Calculated properties

- MgZnO2 (space group R-3m), +4.5% biaxial strain in the (0001) plane: HSE06@PBE calculated minimum direct band gap 4.044 eV [experimental value: MgZnO2 (alloy, P63mc): band gap = 4.5 eV (film)]
- zinc-blende Si0.5Ge0.5, (001) plane strained biaxially by -1%: PBEsol calculated minimum direct band gap 1.716 eV
- AlB2N3 (space group No. 119): HSE06@PBE calculated minimum direct band gap 5.015 eV
- lithium fluoride (LiF) (space group No. 225), uniaxially strained by +1% along [001]: GW (G0W0@PBE) calculated minimum direct band gap 13.45 eV [experimental value: unstrained LiF (Fm-3m): band gap = 14.2 eV (single crystal, direct)]
- α-lithium aluminium oxide: PBEsol calculated minimum direct band gap 6.469 eV
- wurtzite AlN (space group P63mc), at 5 GPa: PBE0 calculated minimum direct band gap 6.504 eV [experimental value: AlN (wurtzite, P63mc) at ambient pressure: band gap = 6.1 eV (0 K)]
- A-lanthanum sesquioxide, under 5 GPa: PBEsol calculated minimum direct band gap 3.857 eV [experimental value: La2O3 (C-form, Ia-3): optical gap = 5.6 eV (film, onset of strong absorption, UV absorption edge)]
- B6As (space group R-3m): LDA calculated minimum direct band gap 2.720 eV [experimental value: B6As (R-3m): smallest direct gap = 3.46 eV (film, room-temperature spectroscopic ellipsometry)]
- intermetallic VFe2In (space group No. 225): r2SCAN (remark: doubtful: the gap is so narrow that the bands may be crossed or inverted) calculated minimum direct band gap 0.279 eV
- ceria (CeO2) (space group Fm-3m), -1% uniaxial strain along [111]: HSE06 calculated minimum direct band gap 3.756 eV [experimental value: unstrained CeO2 (cubic fluorite, Fm-3m): smallest direct gap = 3.27 eV (powder, UV-vis absorption)]
- magnesium lead tin selenide MgPbSnSe3 (space group No. 156): HSE03 calculated minimum direct band gap 0.486 eV
- alpha-magnesium dihydride (space group No. 136): GW (G0W0@PBE) calculated minimum direct band gap 6.717 eV
- ScAl2N3 (space group P-3m1): PBE calculated minimum direct band gap 2.164 eV
- InAlN2 (space group R3m), +3% biaxial strain in the (0001) plane, other dimensions held: PBEsol calculated minimum direct band gap 0.738 eV [experimental value: Al0.5In0.5N (alloy, wurtzite, P63mc): optical gap = 2.56 eV (film, sputtered on sapphire, degenerate n-type 10^20-10^21 cm-3, Burstein-Moss shifted)]
- Cs2AuSbCl6 (space group No. 225): PBEsol+D3 (remark: doubtful: the gap is so narrow that the bands may be crossed or inverted) calculated minimum direct band gap 1.371 eV
- sphalerite-type cadmium(II) selenide: WC calculated minimum direct band gap 0.435 eV [experimental value: band gap = 1.7 eV (sphalerite, 300 K, direct)]
- CdZnS2 (space group P-4m2): PBEsol0 calculated minimum direct band gap 3.203 eV
- hexagonal InGaO3 (space group No. 194), under 6 GPa: PBEsol calculated minimum direct band gap 1.995 eV [experimental value: InGaO3 (β-Ga2O3 type, C2/m) at ambient pressure: band gap = 3.3 eV (approximate)]
- CdZnSe2 (space group P-4m2): PBEsol0 calculated minimum direct band gap 2.423 eV [experimental value: CdZnSe2 (alloy, F-43m): band gap = 2.1 eV (experimental value quoted from Adachi's 2009 compilation)]
- c-boron nitride, uniaxial strain ∥ [110]: -3%, transverse dimensions constant: non-SCC DFTB (tight binding) calculated minimum direct band gap 8.479 eV [experimental value: BN (hexagonal (layered), P63/mmc): smallest direct gap = 6.42 eV (film, 300 K, photocurrent excitation spectroscopy)]
- RbS3Cl (space group No. 160): LDA calculated minimum direct band gap 1.586 eV
- B2NAs (space group P-4m2), -1.5% uniaxial strain along [110]: HSE06 calculated minimum direct band gap 0.665 eV
- strontium zinc nitride Sr2ZnN2 (space group No. 139), under 20 GPa: HSE06@PBE calculated minimum direct band gap 1.660 eV
- hexagonal lanthanum trichloride: HSE06@PBE calculated minimum direct band gap 6.744 eV [experimental value: optical gap = 6.53 eV (10 K, luminescence excitation spectrum)]